Zr₄CuC₂N (space group #166), neutral N_C, 32-atom cell, from the pure elements by optPBE-vdW (remark: doubtful: it includes the strain energy of another functional's geometry) -> defect formation energy -1.85 eV
monoclinic InNbO₄, Sr_Nb, 1 in 4 by DD-r²SCANH (remark: doubtful) -> calculated widest band gap in the vicinity of the Fermi level 2.521 eV
NpOSe (space group #129), neutral Vac_Np, 24-atom cell by HSE -> total spin magnetic moment of the cell 17.18 Bohr magnetons, largest local spin magnetic moment μ_spin 2.557 Bohr magnetons
Ta2Pd3 (space group I4/mmm), (110) surface, 7.9 Å film by r²SCAN -> electronic DOS in a window of about ±0.2 eV centered on the Fermi energy 0.888 states/eV per atom
ScAlAs₂S₈ (space group #81) by r²SCAN -> electron effective mass m* 0.72 mₑ
Ta₄CrFe₃ (space group #123), neutral Vac_Ta (next to 8 Fe), 32-atom cell by r²SCAN+rVV10 -> electronic DOS in a window of about ±0.4 eV centered on the Fermi energy 0.770 states/eV per atom, electron spin polarization in an energy window around E_F 3.03 %, total spin magnetic moment of the cell 16.33 Bohr magnetons, largest local spin magnetic moment μ_spin 2.244 Bohr magnetons
CaRuRhC₂ (space group #119), Pd_Ru, 1 in 5 by HSE -> electronic DOS in a window of about ±0.4 eV centered on the Fermi energy 0.210 states/eV per atom
L12 TaRh₃, Bi_Ta, 1 in 8 by r²SCAN+rVV10 -> electronic DOS in a window of about ±0.4 eV centered on the Fermi energy 0.578 states/eV per atom
ordered Al₀.₅Ga₀.₅N (space group #8) by PBEsol+D3(BJ) -> calculated band-gap energy 2.83 eV
Pb₆S₅Te (space group #10), Bi_Te, 1 in 4 by r²SCAN (remark: doubtful) -> substitution energy E_sub 1.79 eV
YbNi2Ge2 (space group I4/mmm), (100) surface, 6.0 Å film by GGA-PBEsol -> surface energy γ 1.56 J m⁻²
VTa₂NbC₄ (space group #119), neutral Va_Nb, 32-atom cell by v2-sregTM -> electronic DOS in a window of about ±0.4 eV centered on the Fermi energy 0.361 states/eV per atom
TlHBr₂ (space group #140) by r²SCAN -> mean atomic volume 28.1 A^3/atom
Ta₂Si (space group #140), Ti_Ta, 1 in 16 by GGA-PBEsol -> substitution energy E_sub -0.34 eV
(100)-oriented SrMgPd surface (space group #62), 11.3 Å film by GGA-PBEsol -> WF 3.75 eV
HfS₃ (space group #11) by r²SCAN+rVV10 -> unit-cell edge length a 5.105 Å, cell parameter along the b axis 3.596 Å, lattice parameter c 8.984 Å [expt.: a = 5.114, b = 3.608, c = 8.974 Å (monoclinic ZrSe3-type, powder XRD, on the paper's own axes)]
(010)-oriented TaPd₆Cu₅ surface (space group #65), 11.8 Å film by GGA-PBEsol -> electronic DOS in a window of about ±0.2 eV centered on the Fermi energy 0.328 states/eV per atom
TiGeO₄, film with its surfaces parallel to the (100) planes, about 9 Å thick (on the ordered crystal's own axes), with Sn for the outermost Ti by HSE12s+SOC -> electron affinity χ 4.30 eV
Co8Cu (space group I4/mmm) by HSE (remark: doubtful: it includes the strain energy of another functional's geometry) -> heat of formation -0.06 eV/atom
Cd₄HgS₂Se₃ (space group #8) by r²SCAN -> calculated band-gap energy 0.79 eV
MnSn₂O₂Cl₂, Te_Cl in a sheet, 1 in 10 by HSE12 (remark: not the ground state; doubtful) -> VBM depth below vacuum 5.74 eV
(010)-oriented ordered Mg₀.₅Cd₀.₅S surface (space group #33), 8.1 Å film by TPSS (remark: doubtful: it includes the strain energy of another functional's geometry) -> surface energy γ 0.42 J m⁻²
δ′-Ti₂N, Mo_Ti, 1 in 20 by r²SCAN -> electronic DOS in a window of about ±0.4 eV centered on the Fermi energy 0.487 states/eV per atom
FrPbBi (space group Imm2), (010) surface, 10.8 Å film by HSE12 -> electron affinity χ 2.52 eV
(110)-oriented FeZn₂ surface (space group #139), 9.1 Å film by r²SCAN -> WF 4.36 eV
Sc₄Ir₂In (space group #166), Pt_Ir, 1 in 8 by r²SCAN+SOC (remark: doubtful: it includes the strain energy of another functional's geometry) -> substitution energy E_sub -0.53 eV
Ga6PAs2Sb3 (space group Cm), neutral Sb vacancy (site 2 of 3), 36-atom cell, from the pure elements by LDA (remark: doubtful: it includes the strain energy of another functional's geometry) -> defect formation energy 2.77 eV
PtAgCu₂ (space group #139), Ni_Cu, 1 in 16 by vdW-DF2 -> electronic DOS in a window of about ±0.4 eV centered on the Fermi energy 0.375 states/eV per atom
Ca₂Pt₃CuGa₄ (space group #115), neutral Ca_Pt (4-fold site), 30-atom cell by HSE -> electronic DOS in a window of about ±0.4 eV centered on the Fermi energy 0.407 states/eV per atom
AlGaSeSTe (space group #9) by mBJ -> median optical excitation energy 6.032 eV
VPtS4 (space group C2/m), neutral S-on-Pt antisite, 36-atom cell, from the pure elements by r²SCAN+D3(BJ) -> defect formation energy 2.06 eV
Ba₄ZnIn₂ (space group #139), Ga_In, 1 in 8 by r²SCAN -> substitution energy E_sub 0.30 eV